DFT results

| Crystal | Space group | Case | Method | Remark | Result | experiment |
|---|---|---|---|---|---|---|
| MnCrSb2O8 | Cmmm | - | r2SCAN | not the ground state | a-axis length 6.418 Å; lattice constant b 6.756 Å; c-axis lattice parameter 6.091 Å | - |
| delafossite CoPdO2 | R-3m | Na substituting for Pd, 1 in every 7 substituted | r2SCAN | - | a-axis length 2.833 Å; c-axis lattice parameter 17.85 Å; average distance from the dopant site to its 2 nearest neighbors 2.089 Å; relative change in volume per atom 1.087 % | - |
| CaPd2Ga3 | P6/mmm | - | r2SCAN | - | a-axis length 5.385 Å; c-axis lattice parameter 4.222 Å | - |
| HfCaSiO5 | C2/c | Ge substituting for Si, 1 in every 4 substituted | HSE06 | - | a-axis length 6.808 Å; lattice constant b 8.944 Å; c-axis lattice parameter 7.418 Å; average distance from the dopant site to its 4 nearest neighbors 1.750 Å; relative change in volume per atom 1.213 % | - |
| Ti5Se4 | I4/m | Nb substituting for Ti (7-fold site), 1 in every 15 substituted | r2SCAN | - | a-axis length 9.696 Å; c-axis lattice parameter 3.491 Å; average distance from the dopant site to its 7 nearest neighbors 2.700 Å; relative change in volume per atom 0.181 % | - |
| Zr4C2O | P-1 | N substituting for C, 1 in every 10 substituted | r2SCAN | - | a-axis length 3.269 Å; lattice constant b 5.683 Å; c-axis lattice parameter 6.345 Å; average distance from the dopant site to its 6 nearest neighbors 2.283 Å; relative change in volume per atom -0.582 % | - |
| InAsS | P2_1/m | Cd substituting for In, 1 in every 8 substituted | PBEsol | - | a-axis length 3.988 Å; lattice constant b 3.782 Å; c-axis lattice parameter 8.502 Å; average distance from the dopant site to its 6 nearest neighbors 2.741 Å; relative change in volume per atom 0.578 % | - |
| Ga2AuMn | Pmma | - | PBEsol | - | a-axis length 6.461 Å; lattice constant b 2.792 Å; c-axis lattice parameter 6.705 Å; calculated density 10.74 g/cc; mean nearest-neighbour (NN) spacing 2.553 Å; average distance between Mn and its 12 nearest neighbours 2.683 Å | - |
| rock-salt InAs | Fm-3m | Co substituting for In, 1 in 27 | r2SCAN | - | a-axis length 5.669 Å; average distance from the dopant site to its 6 nearest neighbors 2.416 Å; relative change in volume per atom -0.840 % | - |
| RuRb2Cl4Br2 | I4/mmm | - | r2SCAN | - | a-axis length 7.192 Å; c-axis lattice parameter 10.11 Å; calculated density 3.644 g/cc; mean nearest-neighbour (NN) spacing 2.652 Å; minimum distance between any two atoms 2.337 Å | - |
| Pd5AuCu2 | I4/mmm | Ag substituting for Cu, 1 in 8 | r2SCAN | - | a-axis length 5.472 Å; c-axis lattice parameter 7.818 Å; average distance from the dopant site to its 12 nearest neighbors 2.788 Å; relative change in volume per atom 1.149 % | - |
| Zn3Au2 | P-3m1 | - | r2SCAN | - | a-axis length 4.302 Å; c-axis lattice parameter 5.359 Å; calculated density 11.41 g/cc; mean nearest-neighbour (NN) spacing 2.568 Å; minimum distance between any two atoms 2.550 Å | - |
| MoTaN | P4/nmm | Hf substituting for Mo, 1 in every 8 substituted | r2SCAN | - | a-axis length 3.092 Å; c-axis lattice parameter 7.849 Å; average distance from the dopant atom to the nearest neighboring atom 2.295 Å; relative change in volume per atom 1.420 % | - |
| Sr2CuGaO3S | P4/nmm | - | r2SCAN | - | a-axis length 3.858 Å; c-axis lattice parameter 15.75 Å; calculated density 5.505 g/cc; mean nearest-neighbour (NN) spacing 2.182 Å; minimum distance between any two atoms 1.876 Å | a = 3.864 Å (powder XRD) |
| Sc5O2 | P-1 | - | r2SCAN | - | a-axis length 5.532 Å; lattice constant b 6.131 Å; c-axis lattice parameter 7.650 Å | - |
| Sr2Ir3O8 | C2/m | N substituting for O (site 3 of 3), 1 in 16 | r2SCAN | - | a-axis length 11.40 Å; lattice constant b 6.390 Å; c-axis lattice parameter 5.359 Å; average distance from the dopant site to its 2 nearest neighbors 1.855 Å; relative change in volume per atom 0.274 % | - |
| WAs2 (tungsten diarsenide) | C2/m | - | r2SCAN | - | a-axis length 9.085 Å; lattice constant b 3.350 Å; c-axis lattice parameter 7.716 Å | a = 9.085, b = 3.318, c = 7.69 Å (powder, X-ray diffraction, on the paper's own axes) |
| Zn2Cd5S6Se | R3m | - | HSE06 | - | a-axis length 4.093 Å; c-axis lattice parameter 70.48 Å | - |
| WVNb2 | Fm-3m | - | r2SCAN | - | a-axis length 6.393 Å; calculated density 10.69 g/cc; mean nearest-neighbour (NN) spacing 2.768 Å; minimum distance between any two atoms 2.768 Å | - |
| YPSe4 | P-1 | As substituting for Se (site 1 of 4), 1 in every 16 substituted | r2SCAN+D3(BJ) | - | a-axis length 6.726 Å; lattice constant b 6.905 Å; c-axis lattice parameter 6.933 Å; average distance from the dopant atom to the nearest neighboring atom 2.248 Å; relative change in volume per atom -1.562 % | - |
| MoIr2Co | Amm2 | Fe substituting for Ir (site 2 of 3), 1 in 16 | r2SCAN | - | a-axis length 4.300 Å; lattice constant b 5.418 Å; c-axis lattice parameter 9.322 Å; average distance from the dopant site to its 12 nearest neighbors 2.661 Å; relative change in volume per atom -0.678 % | - |
| AlIn3PAs3 | Pm | Cd substituting for Al, 1 in every 4 substituted | r2SCAN | - | a-axis length 7.294 Å; lattice constant b 4.220 Å; c-axis lattice parameter 7.321 Å; average distance from the dopant site to its 4 nearest neighbors 2.628 Å; relative change in volume per atom 1.153 % | - |
| half-Heusler SnAuEr | - | - | PBEsol | - | a-axis length 6.661 Å | a = 6.606 Å (MgAgAs type, X-ray powder diffraction) |
| Ca2SnO4 | Pbam | - | HSE06 | - | a-axis length 5.737 Å; lattice constant b 9.741 Å; c-axis lattice parameter 3.260 Å | a = 5.75, b = 9.699, c = 3.266 Å (orthorhombic Pb2PtO4-type, powder XRD, on the paper's own axes) |